DFT results

Formula & Symmetry & Case & Theory & Remark & Result & measured \\
\hline
tetragonal Hf$_{3}$Ge$_{2}$ & P4/mbm & -3% biaxial (110) strain at constant perpendicular cell length & CHGNet 0.3.0 (machine-learned potential) & - & strain energy E$_{s}$ 30.92 meV/atom; ⟨σ$_{∥}$⟩ (tension positive) -9.789 GPa & - \\
4H-Si & P63/mmc & - & GFN1-xTB (tight binding) & without LO-TO splitting & top zone-centre optical mode 440 cm-1 & Si (Fd-3m): highest zone-centre phonon = 520 cm⁻¹ (Raman scattering) \\
orthorhombic Li$_{2}$ZnFeF$_{7}$ & Ima2 & - & PBE+U & - & maximum spin magnetic moment on a single atom 4.430 μ_B & - \\
tetragonal CsO2 & I4/mmm & at 4 GPa & rSCAN & - & electronic DOS in a window of about ±0.2 eV centered on the Fermi energy 2.098 states/eV per atom; mean Fermi speed 1.105 10⁵ m/s & - \\
SrPbNd4O8 & Amm2 & - & hybrid DFT (HSE06) & - & maximum spin magnetic moment on a single atom 2.893 μ_B & - \\
A-type Lu2O3 & P-3m1 & - & mBJ & - & computed band gap E$_{g}$ 6.07 eV & Lu2O3 (Ia-3): band gap = 5.5 eV \\
Cu3SbS4 & I-43m & - & MACE-MPA-0 (machine-learned potential) & - & enthalpy of formation 0.34 eV per atom & Cu3SbS4 (I-42m): formation enthalpy = -248 kJ/mol (powder, 298 K, EMF) \\
tetragonal Ba$_{2}$TiTaO$_{6}$ & P4/mmm & - & DFT (r2SCAN) & - & electronic DOS in a window of about ±0.2 eV centered on the Fermi energy 0.221 states/eV per atom & - \\
YPdSb & F-43m & on the lattice of YNiSb & hybrid DFT (HSE06) & - & computed band gap E$_{g}$ 0.51 eV & - \\
rhombohedral Ag$_{3}$Cu$_{3}$Al$_{2}$ & R$\bar{3}$m & - & EAM (force field) & - & lowest optical-branch frequency at the BZ center (negative for an imaginary mode) 55.36 cm-1 & - \\
orthorhombic In$_{2}$Ga$_{2}$SeTe$_{3}$ & Fmm2 & (001)-plane biaxial strain: +2.4% & DFT (PBEsol) & - & volume 28.3 A^3/atom & - \\
rhombohedral In$_{3}$BP$_{4}$ & R3m & - & PET-OMAD-S (machine-learned potential) & - & lowest optical-branch frequency at the BZ center (negative for an imaginary mode) 41.98 cm-1 & - \\
monoclinic PdCrO$_{2}$ & C2/m & under uniaxial strain of +3% in the [010] direction, other dimensions fixed & HSE03 & - & computed band gap E$_{g}$ 0.00 eV & unstrained PdCrO2 (R-3m): band gap = 0 eV (a metal, no gap) \\
triclinic K$_{4}$PbO$_{4}$ & P$\bar{1}$ & under an applied pressure of 0.5 GPa & DFT (PBE) & - & volume 21.9 A^3/atom & K4PbO4 (P-1) at ambient pressure: volume = 20.79 Å³/atom (diffraction) \\
3R-InSe & - & ε_[0001] = -1%, uniaxial & HSE06@PBE & - & computed lowest direct band-gap energy E$_{dir}$ 0.765 eV & unstrained InSe (rhombohedral, R3m): smallest direct gap = 1.35 eV \\
monoclinic Cd$_{3}$Hg$_{3}$SeTe$_{5}$ & Cm & - & PET-OMat-S (machine-learned potential) & - & volume 35.6 A^3/atom & - \\
ScInGa2O6 & R3 & R3 order with 100% unlike pairs & PET-OMat-S+D3(BJ) (machine-learned potential) & - & energy relative to the R3 ordering with 25% unlike pairs 2.197 meV/atom & - \\
trigonal HfZrSe$_{4}$ & P$\bar{3}$m1 & (0001)-plane biaxial strain: +1% & hybrid DFT (HSE06) & - & computed lowest direct band-gap energy E$_{dir}$ 1.640 eV & - \\
NaI & Fm-3m & - & DFT (PBEsol) & - & unit cell dimension a 6.405 Å; theoretical density 3.789 g/cm3; mean nearest-neighbour (NN) spacing 3.202 Å; minimum first-shell coordination distance d$_{min}$ of I 3.202 Å; maximum distance from I to its first-shell neighbors 3.202 Å & a = 6.46 Å (300 K), density = 3.7 g/cm³ (293 K) \\
YNbO4 & Cmmm & - & GW (G0W0 from PBE) & - & computed lowest direct band-gap energy E$_{dir}$ 3.745 eV & YNbO4 (C2/c): band gap = 4.4 eV (transmittance) \\
orthorhombic CdMgSSe & Pmm2 & - & HSE06+D3(BJ)-ATM+SOC & - & computed band gap E$_{g}$ 2.56 eV & - \\
PtIn2 & Fm-3m & - & DFT (PBEsol) & - & electronic DOS in a window of about ±0.2 eV centered on the Fermi energy 0.375 states/eV per atom; mean Fermi speed 11.50 10⁵ m/s & - \\
orthorhombic RuB$_{2}$ & - & under uniaxial strain of +2% in the [001] direction, other dimensions fixed & MACE-MPA-0 (machine-learned potential) & without LO-TO splitting & top zone-centre optical mode 684 cm-1 & - \\
rhombohedral Fe$_{2}$PBr & R$\bar{3}$m & - & DFT (PBEsol) & - & volume 14.6 A^3/atom & - \\
trigonal TiSiC$_{2}$ & P3m1 & +2% biaxial (0001) strain at constant perpendicular cell length & PET-OMat-S (machine-learned potential) & - & strain energy E$_{s}$ 11.88 meV/atom; ⟨σ$_{∥}$⟩ (tension positive) 7.646 GPa & - \\
InGa2N2As & I-4m2 & - & RPBE+D3 & - & electronic DOS in a window of about ±0.2 eV centered on the Fermi energy 0.116 states/eV per atom & - \\
tetragonal ZrNbN$_{2}$ & P4/mmm & ε_[110] = -3%, uniaxial & PET-OMat-S (machine-learned potential) & - & volume 11.4 A^3/atom & - \\
trigonal Cd$_{3}$Se$_{2}$Te & P3m1 & (0001)-plane biaxial strain: +2% & DFT (r2SCAN) & - & lowest optical-branch frequency at the BZ center (negative for an imaginary mode) 28.60 cm-1 & - \\
monoclinic CdHgZnSe$_{3}$ & Cm & - & DFT (r2SCAN) & - & volume 26.9 A^3/atom & - \\
hexagonal Cs$_{5}$NaSe$_{3}$ & P$\bar{6}$2m & - & DFT (PBEsol) & - & theoretical density 3.867 g/cm3; mean nearest-neighbour (NN) spacing 3.226 Å; unit cell dimension a 9.516 Å; c-axis length 5.063 Å; first-shell ⟨d⟩ at the Cs site 3.652 Å & - \\
orthorhombic PdAuSn$_{8}$ & C222 & (001)-plane biaxial strain: +1.5% & MACE-MPA-0 (machine-learned potential) & - & strain energy E$_{s}$ 2.679 meV/atom; ⟨σ$_{∥}$⟩ (tension positive) 1.101 GPa & - \\
Au2In & P63/mmc & - & DFT (PBEsol) & - & volume 18.6 A^3/atom & - \\